{"compound": "Sn3SSe5", "space_group": "P3m1", "expt.": "Sn3SSe5 (alloy, P-3m1): optical gap 1.41 eV (300 K, piezoreflectance)", "method": "HSEsol", "theoretical bandgap energy [eV]": 1.05}
{"compound": "Cu3In5", "space_group": "Pm", "system": "-1% biaxial strain in the (001) plane", "method": "PBEsol", "largest Cu–ligand distance in the first coordination shell [angstrom]": 3.296, "strain component in the direction normal to (001) [%]": 1.157}
{"compound": "fluorite-type strontium fluoride", "system": "(110) in-plane biaxial strain of +2.4%", "expt.": "unstrained SrF2 (fluorite, Fm-3m): highest zone-centre phonon 383 cm⁻¹ (300 K)", "method": "PBEsol", "remark": "without LO-TO splitting", "highest optical phonon frequency at Γ [cm-1]": 282}
{"compound": "Ta2Si3C3Sn2", "space_group": "R3m", "system": "on the lattice of Ge2Si3C3Sn2", "method": "rev-vdW-DF2", "density of electronic states g(E) within roughly 0.2 eV on either side of the Fermi level [states/eV per atom]": 0.638}
{"compound": "Ca2MnB6O12", "space_group": "R-3", "method": "PBE+U", "length of lattice vector a [angstrom]": 6.872, "lattice constant c [angstrom]": 16.86}
{"compound": "TaNbC", "space_group": "P3m1", "system": "(11-20) in-plane biaxial strain of +3%", "method": "LDA", "atomic volume [Å^3/atom]": 14.1}
{"compound": "B3N2P", "space_group": "Imm2", "system": "under +4.5% shear between [001] and [100]", "method": "PBE", "E_strained − E_unstrained [meV per atom]": 13.10, "shear stress [GPa]": 11.94}
{"compound": "FeCl2", "space_group": "C2/m", "system": "+1.5% biaxial strain in the (001) plane", "expt.": "unstrained FeCl2 (R-3m): saturation moment per atom 1.467 μB (single crystal, in a saturating field, 4.2 K, saturation magnetisation above the metamagnetic transition)", "method": "rev-vdW-DF2", "remark": "not the ground state", "net spin moment [μB/atom]": 0.00}
{"compound": "ZrSi4C5", "space_group": "I-4", "method": "PET-MAD-S 1.6 (machine-learned potential)", "remark": "without LO-TO splitting", "highest optical phonon frequency at Γ [cm-1]": 823}
{"compound": "Tl3BiF6", "space_group": "Fm-3m", "system": "at 1 GPa", "method": "PBE", "directionally averaged hole effective mass (harmonic mean) [m_e]": 0.381}
{"compound": "Nb3Sb", "space_group": "Pm-3n", "method": "r2SCAN", "remark": "doubtful: it includes the strain energy of another functional's geometry", "enthalpy of formation [eV per atom]": -0.35}
{"compound": "HfMoO5", "space_group": "Pm", "method": "PBEsol", "lowest zone-center optical phonon frequency (negative if imaginary) [cm-1]": -241.3}